First-principles data

compound & symmetry & system & functional & remark & result & measured \\
\hline
HfMoCN & R3m & - & r2SCAN+rVV10 & - & density of states within about 0.2 eV of the Fermi energy 0.372 states/eV per atom; average Fermi velocity 5.403 10⁵ m/s & - \\
Cu & Fm$\bar{3}$m & - & RPBE & - & c$_{44}$ 71.87 GPa; VRH Poisson's ratio 0.333; polycrystalline longitudinal sound velocity 4.671 km s⁻¹; polycrystalline transverse sound velocity 2.340 km s⁻¹; Θ$_D$ (elastic) 337.2 K & C44 = 75.3 GPa (fcc), Poisson's ratio = 0.35 (298 K), longitudinal speed of sound = 4759 m/s (fcc, bulk waves), transverse speed of sound = 2260 m/s (mean value), Debye temperature = 343 K (low-temperature value) \\
ordered CdTe$_{0.75}$Se$_{0.25}$ & P$\bar{4}$3m & (111) in-plane biaxial strain of -1.5% & PBE+D3(BJ) & without LO-TO splitting & highest-frequency Γ mode without LO–TO splitting 175 cm⁻¹ & - \\
FeCo$_3$Ge$_2$O$_8$ & C2/m & - & r²SCAN & - & highest spin magnetic moment among all atomic sites 3.650 μ_B & - \\
Re$_2$FeB$_2$ & P4/mbm & - & r²SCAN & - & a-axis length 5.375 Å; c-axis length 3.436 Å; density 15.05 g/cm^3; average nearest-neighbor distance 2.087 Å & - \\
L10 PtZn & - & at 12 gigapascals & PBE & - & lowest q = 0 optical phonon frequency ν$_{opt}$ (minus sign if imaginary) 173.4 cm⁻¹ & - \\
Ga3InO6 & Cm & at 5 GPa & PBE & - & a-axis length 12.57 Å; cell parameter along the b axis 3.146 Å; c-axis length 5.955 Å; density 6.079 g/cm^3; average nearest-neighbor distance 1.894 Å; minimum first-shell distance around In 2.110 Å & - \\
In3GaAs4 & R3m & - & PBEsol & - & formation enthalpy -0.21 eV per atom & - \\
ordered Cd$_{0.75}$Zn$_{0.25}$Te$_{0.5}$Se$_{0.5}$ & Pm & (001) in-plane biaxial strain of -1.5% & Stillinger-Weber (force field) & - & energy relative to the unstrained structure 3.954 meV per atom; average in-plane stress (σ$_{xx}$ + σ$_{yy}$)/2 (tensile > 0) -1.449 GPa & - \\
RuCo & R$\bar{3}$m & - & PBEsol & - & formation enthalpy 0.21 eV per atom & - \\
NaLaZr2O6 & I-42m & - & BLYP & - & hole effective mass m$_h$* harmonically averaged over directions 1.335 mₑ & - \\
In$_3$Sn$_2$ & Fmmm & (001) in-plane biaxial strain of +0.8% & LDA & - & V/N 25.7 Å^3/atom & - \\
ordered In$_{0.5}$Al$_{0.5}$P & P$\bar{4}$m2 & -1% [001] uniaxial strain & SevenNet-0 (machine-learned potential) & - & energy relative to the unstrained structure 0.473 meV per atom; longitudinal stress in uniaxial tension (+) or compression (−) -0.643 GPa & - \\
InNbO$_2$Te$_2$ & P2$_1$ & +1% [001] uniaxial strain & PBEsol & - & longest O–neighbour distance in the first coordination sphere 1.967 Å; strain averaged over the two transverse directions -0.177 % & - \\
NbSSe & - & nanosheet & GFN1-xTB (tight binding) & - & lowest q = 0 optical phonon frequency ν$_{opt}$ (minus sign if imaginary) 138.9 cm⁻¹ & - \\
LuMn4Al8 & I4/mmm & - & PBEsol & - & V/N 14.1 Å^3/atom & - \\
Sc3SbSeTe5 & Cm & - & PBE & - & theoretical min. direct gap 0.733 eV & - \\
ordered Cs$_{0.5}$Rb$_{0.5}$PbI$_3$ & P4/mmm & at 3 gigapascals & LAK & - & theoretical min. direct gap 1.284 eV & - \\
Ta$_2$P$_3$ & Pnma & - & PET-OMAD-S (machine-learned potential) & - & Hill shear modulus 75.53 GPa; Hill Young's modulus E$_H$ 196.6 GPa; VRH Poisson's ratio 0.301; polycrystalline longitudinal sound velocity 5.224 km s⁻¹; polycrystalline transverse sound velocity 2.787 km s⁻¹; Θ$_D$ (elastic) 371.5 K & - \\
In$_3$P$_2$As & I$\bar{4}$m2 & - & GFN1-xTB (tight binding) & - & c$_{44}$ 26.15 GPa; VRH Poisson's ratio 0.349; Vickers hardness H$_V$ from an empirical formula 3.151 GPa; polycrystalline longitudinal sound velocity 4.278 km s⁻¹; polycrystalline transverse sound velocity 2.058 km s⁻¹; Θ$_D$ (elastic) 229.5 K & - \\
SiC & P3m1 & - & RPBE & - & V/N 10.7 Å^3/atom & SiC (R3m): volume = 10.34 Å³/atom (diffraction) \\
ZrTi$_6$PtSi$_8$ & Pm & at 7.5 gigapascals & PBEsol & - & V/N 14.2 Å^3/atom & - \\
ordered AlTa$_{0.5}$Nb$_{0.5}$N$_2$O & P1 & (001) in-plane biaxial strain of -1% & HSE06@PBE & - & theoretical min. direct gap 4.425 eV & - \\
TaSbO$_5$ & P2/m & - & PBE+U & doubtful & hole effective mass m$_h$* harmonically averaged over directions 2.330 mₑ & - \\